formula; symmetry; case; method; remark; average volume per atom [Å³ per atom]; experiment
Ga4Al2N3P3; P3m1; under biaxial strain of +2% in the (0001) plane; DFT-PBEsol; -; 15.6; -
hcp yttrium; -; under biaxial strain of +2.4% in the (0001) plane; MEAM (force field); -; 34.2; unstrained Y (P63/mmc): volume 33.79 Å³/atom (diffraction)
TaNbN2; P3m1; -; DFT-PBEsol; -; 12.8; -
GaAl5P3As3; P3m1; under biaxial strain of -2% in the (0001) plane; DFT (LDA); -; 20.5; -
GaAl3As3Sb; R3m; -; DFT-PBEsol; -; 24.4; -
TaHfN; P4/nmm; -; DFT-PBE; -; 14.6; -
Mg3PSb; P3m1; at 2 GPa; DFT-PBEsol; -; 21.7; -
NbMoGe2Si2; Pm; +1.5% biaxial strain in the (001) plane; PET-OMat-S (machine-learned potential); -; 16.2; -
alpha-tungsten monoboride; -; -; PET-OMAD-S (machine-learned potential); -; 10.3; volume 10.27 Å³/atom (diffraction)
Hf3P2S3; P-62m; uniaxial [11-20] strain of +3.6%; DFT-PBEsol; -; 19.0; -
μ-Nb7Co6; -; -; DFT-PBEsol; -; 13.8; -
Al2PAs; P-4m2; -; PET-OMat-S (machine-learned potential); -; 22.2; -
NaTaN2; R-3m; -; DFT (r2SCAN); -; 11.9; -
TiMo; R-3m; -; AM05; -; 15.7; -
hexagonal Ni2In; P63/mmc; at p = 12 GPa; MACE-MPA-0 (machine-learned potential); -; 13.1; Ni2In (P63/mmc) at ambient pressure: volume 12.97 Å³/atom (diffraction)
L12 ScPt3; Pm-3m; -; DFT (LDA); -; 15.1; volume 15.45 Å³/atom (diffraction)
ZrSSe; P3m1; -; MACE-MPA-0+D3(BJ) (machine-learned potential); -; 23.4; -
TiVSiGe; Pmm2; under biaxial strain of +2.4% in the (001) plane; DFT-PBE; -; 15.1; -
Hf2SSe3; P-3m1; under biaxial strain of -2% in the (0001) plane; CHGNet 0.3.0+D3(BJ) (machine-learned potential); -; 22.7; -
Fe2NCl; P3m1; -; DFT-PBEsol; -; 12.8; -
In5As2Sb3; R3m; at 1 GPa; DFT-PBEsol; -; 31.9; -
tetragonal barium titanate; -; under biaxial strain of -0.75% in the (001) plane; rigid-ion Morse (force field); doubtful; 12.7; unstrained BaTiO3 (P4mm): volume 12.81 Å³/atom (298 K, diffraction)
Ba2ZrTiO6; P4/mmm; -; DFT-PBEsol; -; 13.7; -
ZrVSe4; Pc; -; DFT-PBEsol; -; 21.2; -